DFT results

## tetragonal Ru4ZnGa5 in P4/mmm
PBEsol results
volume: 13.6 Å³ per atom

## orthorhombic FePt2Ni3 in Pmmm, under 4 GPa
r2SCAN results
volume: 12.3 Å³ per atom

## hexagonal Ti6Ge2Pt in P-62m
r2SCAN results
volume: 16.4 Å³ per atom

## trigonal Bi3TeS2 in P-3m1
rev-vdW-DF2 results
volume: 29.9 Å³ per atom

## tetragonal CaPt2Au4 in I4/mmm, [110] axis strained uniaxially by -1.2%
PBEsol results
volume: 18.0 Å³ per atom

## rhombohedral SnHg4Se2Te3 in R3m
PET-MAD-S 1.6 (machine-learned potential) results
volume: 27.2 Å³ per atom

## Ruddlesden–Popper Sr3V2O7 in I4/mmm, [100] axis strained uniaxially by +3.6%
PBEsol results
remark: doubtful
volume: 12.3 Å³ per atom

## orthorhombic ordered Mg0.4Zn0.6O in Imm2, biaxially strained by -3% in the (001) plane
PBEsol results
volume: 11.6 Å³ per atom

## TiMoMgC in P63mc
PET-OMat-S (machine-learned potential) results
volume: 14.8 Å³ per atom

## Au4Ag2Cd3 in C2/m
PBEsol results
volume: 18.0 Å³ per atom

## AuSbAs in P213, at 2 GPa
PET-OMat-S (machine-learned potential) results
volume: 22.7 Å³ per atom

## monoclinic Cd3S2Te in Cm, biaxially strained by +1.5% in the (001) plane
r2SCAN results
volume: 28.9 Å³ per atom

## Fe4O5 in Cmcm
HSE12s results
remark: not the ground state
volume: 9.9 Å³ per atom
lab value: volume 9.94 Å³/atom (diffraction)

## AgIn5 in Cmmm, +1.6% biaxial strain in the (100) plane
r2SCAN results
volume: 24.7 Å³ per atom

## monoclinic TiNb4N5 in C2/m
PET-OMat-S (machine-learned potential) results
volume: 10.8 Å³ per atom

## MgHfPtZn in P42/mmc, +2.4% biaxial strain in the (001) plane
r²SCAN+rVV10 results
volume: 17.0 Å³ per atom

## tetragonal Ga5As2Bi3 in I-4m2
r2SCAN results
volume: 28.1 Å³ per atom

## SnCd5SeTe5 in Pm
PET-OMat-S (machine-learned potential) results
volume: 33.2 Å³ per atom

## HfZr2Ni4Ge4 in Immm, +1% uniaxial strain along [100]
PBEsol results
volume: 14.7 Å³ per atom

## monoclinic Ba2MnB2O6 in C2/m, antiferromagnetic order between adjacent (110) planes
MS1 results
volume: 13.2 Å³ per atom

## rhombohedral Ag2SnCl6 in R-3
r²SCAN+D3(BJ) results
volume: 24.0 Å³ per atom

## cubic TiPd7 in Fm-3m, under 3 GPa
SevenNet-l3i5 (machine-learned potential) results
volume: 15.1 Å³ per atom

## orthorhombic NiCu5 in Cmmm
MEAM (force field) results
volume: 11.6 Å³ per atom

## hexagonal KBaAs in P-62m
N12 results
volume: 34.5 Å³ per atom

## orthorhombic Y2TiN3 in Cmmm
r²SCAN-L results
volume: 13.0 Å³ per atom

## orthorhombic YTi2Ge4 in Immm
PET-OMAD-S (machine-learned potential) results
volume: 17.8 Å³ per atom

## 4H hexagonal metallic silver
GFN1-xTB (tight binding) results
volume: 18.9 Å³ per atom
lab value: volume 18.04 Å³/atom (diffraction)

## C8H20Cu2I2N4S4 in P-1, at 2 GPa
HSE06+D3 results
volume: 11.1 Å³ per atom
lab value: C8H20Cu2I2N4S4 (P-1) at ambient pressure: volume 12.75 Å³/atom (296 K, diffraction)

## monoclinic ZnNbVO6 in Cm
HSE06 results
volume: 11.7 Å³ per atom

## rhombohedral NaLaZr2O6 in R3
r2SCAN results
volume: 13.6 Å³ per atom

## Rb3KZn2Pb2 in Pm
PBEsol results
volume: 38.1 Å³ per atom

## tetragonal W2AuAl in I4/mmm
LDA results
volume: 15.3 Å³ per atom